First-principles data

Pb2GeF8 [C2/m] | GGA-PBEsol | electron effective mass m*: 0.83 m_e
TiCoPtAl [F-43m], -2.4% uniaxial strain along [001] | GGA-PBEsol | ρ: 10.05 g/cm3 | mean distance to the closest neighbouring atom: 2.604 Å | minimum distance from Ti to its nearest neighbors: 2.604 Å | maximum first-shell Ti–neighbour separation r_max: 2.604 Å | mean strain normal to the load axis: 1.097 %
Mg2Al2S3Te2 [P-3m1] | HSE06+D3 | calculated E_gap: 3.04 eV
Ge5SiC4 [R3m] | rev-vdW-DF2 | electronic density of states near the Fermi level (within about 0.2 eV): 0.292 states/eV per atom
BaLiSeF [P4/nmm] | WC | K0: 44 GPa
LaZnSb [P6_3/mmc] | GGA-PBEsol (remark: without LO-TO splitting) | highest optical phonon frequency at Γ: 203 cm^-1
NaAlSiSe4 [I-4], on the lattice of NaAlSiS4 | HSE (remark: doubtful) | hole conductivity effective mass (directional harmonic mean): 1.088 m_e
LaCo12 [I4/mmm] | GGA-PBEsol | calculated E_gap: 0.00 eV
CsBrF6 [R-3m] | GGA-PBEsol | average volume per atom: 19.0 Å³ per atom [expt.: CsBrF6 (R-3): volume = 17.48 Å³/atom (diffraction)]
MgCd2ZnSe4 [P-42m] | HSE | calculated minimum vertical band gap: 2.123 eV | hole conductivity effective mass (directional harmonic mean): 0.351 m_e
MnCo3Pd2Ni2 [P-4m2] | r²SCAN | total magnetic moment per atom: 1.46 μB/atom
Ca2SeF2 [P-3m1] | RPA@r2SCAN | formation energy from the elements: -3.36 eV per atom
LiCoCl3 [Cmc2_1] | GGA-PBEsol | calculated E_gap: 0.45 eV
Ta2RuCo3 [R-3m] | PET-OMat-S (machine-learned potential) | elastic stiffness c44: 104.5 GPa | Poisson's ratio (Voigt–Reuss–Hill average): 0.304 | polycrystalline longitudinal sound velocity: 5.379 km s⁻¹ | speed of sound (shear waves, polycrystal): 2.857 km s⁻¹ | Debye temperature derived from elastic moduli: 400.2 K
Na2Ta2Se3S [P3m1], -1% biaxial strain in the (0001) plane | GLLB-SC | electron effective mass m*: 0.52 m_e
CsCl-type CsBr [Pm-3m], -0.8% biaxial strain in the (110) plane | r²SCAN | electron effective mass m*: 0.32 m_e
cubic KNbO3, -1% uniaxial strain along [001] | HISS | calculated E_gap: 3.54 eV
Al4ZrGeS10 [Amm2], -1% biaxial strain in the (100) plane | GGA-PBEsol | electron effective mass m*: 0.77 m_e
Co5Ga6 [Immm], +1% uniaxial strain along [100] | PET-OMat-S (machine-learned potential) | strain energy per atom: 0.787 meV per atom | σ_uniaxial (tensile > 0): 1.969 GPa
Bi2HfN2S2 [I4/mmm] | HSE | calculated E_gap: 0.15 eV
Zn7HgSe7Te [P3m1], +2% uniaxial strain along [0001] | GGA-PBEsol (remark: doubtful: the gap is so narrow that the bands may be crossed or inverted) | calculated minimum vertical band gap: 0.024 eV
C2H8ClN [C2/m] | HSE06+D3 | calculated E_gap: 6.83 eV
Cr2FePt9 [P4/mmm] | HSE12 | average volume per atom: 14.9 Å³ per atom
Mg2ZrTiO6 [P4/mmm] | AM05+U | calculated E_gap: 0.68 eV